We ran DFT-PBE on Ca₃WO₆ [P2₁/c, #14] and found that its shortest distance from O to its first shell of neighbours is 1.935 Å and its longest distance from O to its first shell of neighbours is 1.955 Å.
We ran DFT-PBEsol on AgYS₂ [R-3m, #166] (using the NaYS₂ cell parameters) and found that its lowest optical phonon at the zone centre (negative if imaginary) is -44.61 cm⁻¹, its mean electronic relative permittivity is 7.652, its long-wavelength refractive index (mean over directions) is 2.766 and its birefringence (extraordinary less ordinary index) is -0.044.
When Hf4PdGe8 [Pmm2] (at 5 GPa) is calculated with DFT-PBEsol, the density of states within about 0.4 eV of the Fermi level is 0.297 states/eV per atom.
We ran MACE-MPA-0 (machine-learned potential) on Co₃PdNi₂ [P3m1, #156] and found that its volume is 11.8 Å³/atom.
When SrSe [Fm-3m, #225] (using the SrS cell parameters) is calculated with DFT-r2SCAN, the mean distance to the nearest neighbour is 3.024 Å and the mean distance from the Se site to its 6 nearest neighbours is 3.024 Å.
We ran DFT-PBE on Fe₃Ni₅ [Pmm2, #25] and found that its net moment is 1.36 μB/atom.
When beta-Si₃N₄ (under uniaxial strain of -1.2% in the [1-100] direction) is calculated with DFT-PBEsol, the calculated smallest direct gap is 4.349 eV. In experiments on unstrained Si3N4 (Fd-3m), the band gap is 4.85 eV (powder, soft X-ray emission and absorption).
We ran DFT-PBE on rock-salt NbN and found that its elastic constant C44 is 72.92 GPa, its Poisson's ratio (Hill average) is 0.323, its longitudinal speed of sound in a polycrystal is 7.651 km/s, its transverse speed of sound in a polycrystal is 3.910 km/s and its elastic Debye temperature is 585.8 K. As measured, it has a C44 of 117 GPa (295 K, neutron scattering), a Poisson's ratio of 0.26 (sound velocity) and a Debye temperature of 363 K (calorimetric, heat capacity). As measured, NbN (hexagonal epsilon-NbN, P63/mmc) has a longitudinal speed of sound of 8.77 km/s (ceramic, 300 K, ultrasonic interferometry) and a transverse speed of sound of 4.91 km/s (ceramic, 300 K, ultrasonic interferometry).